Computed values

According to HSE, MnMgS2 [No. 12] (under +2.25% shear between [001] and [010]) has a magnetic moment of 0.0 μB/atom. According to DFT-LDA, NiFe2Ru [No. 123] (pressure: 20 GPa) has a magnetic moment of 1.1 μB/atom. According to revTPSS, PtVSSe3 [No. 156] (ε_biax = +1.6% in the (0001) plane) has a magnetic moment of 0.2 μB/atom. According to revPBE, GaNdO3 [No. 221] has a magnetic moment of 0.6 μB/atom. At the TPSS level, CaCu5-type Ni5Y shows a magnetic moment of 0.2 μB/atom. At the GGA-PBEsol level, Fe2IrGa [Fm-3m] (on the lattice of Fe2CoGa) shows a magnetic moment of 1.0 μB/atom. At the HSEsol level, VAgOSe [No. 25] shows a magnetic moment of 0.5 μB/atom. At the revPBE level, Mo3MnP4 [No. 187] shows a magnetic moment of 0.1 μB/atom. At the GGA-PBEsol level, layered perovskite NiK2F4 (ε_biax = +2.4% in the (001) plane) shows a magnetic moment of 0.3 μB/atom. At the GGA-PBEsol level, IrCu [Pm-3m] (remark: doubtful) shows a magnetic moment of 0.3 μB/atom. At the GGA-PBE level, NbRuO4 [No. 65] (under +1.5% shear between [100] and [010]) shows a magnetic moment of 0.2 μB/atom. According to GGA-PBE, hexagonal DyH3O3 has a magnetic moment of 0.7 μB/atom. Experiment gives DyH3O3 (P63/m) a net moment of 1.37 μB/atom (along c, by magnetisation measurements, on a single crystal). At the r²SCAN level, Mn2Ca2BaO7 [No. 63] shows a magnetic moment of 0.0 μB/atom. According to GGA-PBEsol, Ni2PdPt3Fe2 [No. 25] ([001] axis strained uniaxially by -1.6%) has a magnetic moment of 1.1 μB/atom. At the GGA-PBEsol level, Fe4CoNi3 [P4mm] (-1.2% biaxial strain in the (100) plane) shows a magnetic moment of 1.6 μB/atom. At the DFT-LDA level, Ti2Cl3I3 [No. 38] shows a magnetic moment of 0.0 μB/atom. According to GGA-PBE, CoMoW3Zr9 [No. 194] has a magnetic moment of 0.0 μB/atom. At the GGA-PBEsol level, SnMnCu2Te4 [No. 121] shows a magnetic moment of 0.6 μB/atom. According to GGA-PBE, CoF3 [R-3c] (remark: doubtful) has a magnetic moment of 0.7 μB/atom. At the DFT-LDA level, CaCu5-type Co5La (ε_biax = -1% in the (0001) plane) shows a magnetic moment of 1.1 μB/atom. In experiments on unstrained Co5La (CaCu5 type, P6/mmm), the saturation moment per atom is 1.18 μB (4.2 K). According to DFT-LDA, an ultrathin sheet of WVSe4 (remark: doubtful: the smearing may have much effect on the result) has a magnetic moment of 0.0 μB/atom. At the rVV10 level, Na2ReCl6 [No. 148] (remark: not the ground state) shows a magnetic moment of 0.3 μB/atom. At the r²SCAN level, VMoS2Se2 [No. 156] shows a magnetic moment of 0.2 μB/atom. According to GGA-PBEsol, Co5Pd [P-3m1] (-0.8% uniaxial strain along [1-100]) has a magnetic moment of 1.4 μB/atom. According to DFT-LDA, CuNd2O4 [No. 139] (ε_biax = +1.5% in the (001) plane) has a magnetic moment of 0.8 μB/atom. At the SCAN level, VAgTe2 [No. 166] (same cell size and shape as AgSbTe2) shows a magnetic moment of 0.5 μB/atom. According to r²SCAN, Ni2PO5 [I41/amd] has a magnetic moment of 0.4 μB/atom. At the GGA-PBE level, Cu3Ni2Co [No. 47] (-3% uniaxial deformation along [010], cell otherwise fixed) shows a magnetic moment of 0.4 μB/atom. According to GGA-PBEsol, K2MoCl6 [Fm-3m] (+1.5% biaxial strain in the (111) plane) has a magnetic moment of 0.2 μB/atom. At the GGA-PBEsol level, MnCoNi6 [C2/m] (-0.5% biaxial strain in the (001) plane) shows a magnetic moment of 1.1 μB/atom. According to GGA-PBE, Fe6Co6PtNi [P4mm] (at 4 GPa) has a magnetic moment of 2.0 μB/atom. At the PBE+U level, VAgKF6 [No. 216] shows a magnetic moment of 0.1 μB/atom.